## α-MnMoO4
revPBE results
theoretical smallest direct gap: 1.71 eV

## Li2ZnGe (F-43m)
PBE0 results
theoretical smallest direct gap: 1.80 eV

## Cs2NaBiCl6 (Fm-3m), on the r2SCAN+rVV10 structure
G0W0@r²SCAN results
theoretical smallest direct gap: 6.37 eV

## alpha-Al2O3 (R-3c), structure from r2SCAN relaxation
G0W0@r²SCAN results
theoretical smallest direct gap: 9.72 eV
experimental value: band gap 8.8 eV (α, 300 K)

## M'-YTaO4, structure from r2SCAN relaxation
QSGW results
theoretical smallest direct gap: 7.94 eV
experimental value: YTaO4 (C2/c): band gap 5.0 eV (transmittance)

## CaZnOS (P6_3mc)
r²SCAN0 results
theoretical smallest direct gap: 5.10 eV
experimental value: optical gap 4.5 eV (the peak of the host exciton's band, not its onset, at 10 K, by luminescence excitation spectroscopy, on a powder)

## ilmenite NiTiO3
DFT-PBE results
theoretical smallest direct gap: 1.27 eV

## tetragonal TlSe (I4/mcm)
vdW-DF2 results
theoretical smallest direct gap: 0.62 eV
experimental value: smallest direct gap 0.99 eV (in the basal plane, polarised optical measurement)

## Tl2Hg3Se4 (C2/c), r2SCAN+rVV10 optimized structure
G0W0@r²SCAN results
theoretical smallest direct gap: 2.05 eV
experimental value: optical gap 1.57 eV (at an unstated temperature)

## Cs2HfF6 (P-3m1)
HSE06+D3 results
theoretical smallest direct gap: 9.61 eV

## tetragonal SrMoO4, structure from r2SCAN relaxation
G0W0@PBE results
theoretical smallest direct gap: 6.11 eV

## 2-MnP4 (P-1), on the r2SCAN structure
B3LYP results
theoretical smallest direct gap: 2.07 eV
experimental value: MnP4 (monoclinic 8-layer (8L), C2/c): band gap 0.28 eV (single crystal, thermal gap, twice the resistivity activation energy, resistivity vs temperature)

## monoclinic CuF2
DFT-r2SCAN results
theoretical smallest direct gap: 1.55 eV

## marcasite-type RuP2
DFT-PBEsol results
theoretical smallest direct gap: 0.98 eV

## Rb(H2SeO3)(HSeO3) (P2_12_12_1)
PBE0 results
theoretical smallest direct gap: 6.60 eV
experimental value: optical gap 4.84 eV (single crystal, 293 K, optical absorption edge)

## KGaSnSe4 (I222), r2SCAN+rVV10 optimized structure
HISS results
theoretical smallest direct gap: 3.02 eV
experimental value: KGaSnSe4 (γ, cubic, Pa-3): band gap 2.1 eV

## cubic CdIn2S4
revPBE results
theoretical smallest direct gap: 1.11 eV
experimental value: smallest direct gap 2.62 eV (300 K, absorption)

## NaSmP2S6 (P2_1/c)
HSE06+D3 results
remark: 4f levels left out
theoretical smallest direct gap: 3.89 eV

## double perovskite Ba2ZnWO6
HSEsol results
theoretical smallest direct gap: 4.65 eV

## BaY2ZnO5 (Pnma)
HSEsol results
theoretical smallest direct gap: 4.68 eV

## CsLiSO4 (Pnma)
LAK results
theoretical smallest direct gap: 5.97 eV

## wurtzite ZnS (P63mc), on the r2SCAN structure
TASK results
theoretical smallest direct gap: 3.93 eV
experimental value: band gap 3.91 eV (2H, 2 K, gap at Gamma)

## spinel MgCr2O4
HSEsol results
theoretical smallest direct gap: 4.63 eV
experimental value: MgCr2O4 (Fd-3m): band gap 3.1 eV (nanostructure)

## Ba3NiTa2O9 (P-3m1)
HSE06+D3 results
theoretical smallest direct gap: 5.12 eV

## hexagonal La2O2S
DFT-PBEsol results
theoretical smallest direct gap: 3.14 eV

## Sm4GaSbS9 (Aea2), structure from r2SCAN relaxation
G0W0@HSE06 results
remark: 4f levels left out
theoretical smallest direct gap: 3.70 eV
experimental value: band gap 2.23 eV (orthorhombic)

## wurtzite CdSe (P6_3mc), r2SCAN+rVV10 optimized structure
G0W0@r²SCAN, plus r²SCAN's shift by spin-orbit coupling results
theoretical smallest direct gap: 1.70 eV
experimental value: band gap 1.74 eV (300 K)

## Ir2S3 (Pbcn)
optB86b-vdW results
theoretical smallest direct gap: 0.82 eV

## EuMnO3 (Pnma)
r²SCAN0 results
theoretical smallest direct gap: 3.10 eV

## EuWO4 (I41/a)
DFT-r2SCAN results
theoretical smallest direct gap: 0.26 eV

## zircon TbVO4
HSE06+D3 results
remark: 4f levels left out
theoretical smallest direct gap: 4.62 eV

## ThOSe (P4/nmm)
PBE0 results
theoretical smallest direct gap: 2.21 eV
experimental value: band gap 1.65 eV (single crystal, single-crystal optical absorption)